{"compound": "Pb₂Cd₂SnS₅", "space_group": "#107", "system": "+1% biaxial strain in the (110) plane", "method": "DFT-PBEsol", "volume [Å³/atom]": 24}
{"compound": "Hf₄BC₃", "space_group": "#221", "method": "SevenNet-0 (machine-learned potential)", "volume [Å³/atom]": 13}
{"compound": "C₄H₄N₈", "space_group": "#14", "method": "r2SCAN+D4", "volume [Å³/atom]": 10, "experimental value": "volume 10.52 Å³/atom (293 K, diffraction)"}
{"compound": "Co₂Ru₄Ni₆Cu₃", "space_group": "#12", "system": "-0.75% uniaxial strain along [010]", "method": "PET-OMat-S (machine-learned potential)", "volume [Å³/atom]": 12}
{"compound": "TiCo", "space_group": "Pm-3m", "method": "DFT (LDA)", "remark": "not the ground state; doubtful", "volume [Å³/atom]": 12}
{"compound": "MoSi2-type Cr₂Al", "method": "PET-MAD-S 1.6 (machine-learned potential)", "volume [Å³/atom]": 12}
{"compound": "carbon dioxide", "space_group": "#225", "method": "DFT-r2SCAN", "volume [Å³/atom]": 7, "experimental value": "CO2 (Pa-3): volume 14.82 Å³/atom (150 K, diffraction)"}
{"compound": "Cr8Ni", "space_group": "I4/mmm", "method": "PET-OMat-S (machine-learned potential)", "volume [Å³/atom]": 12}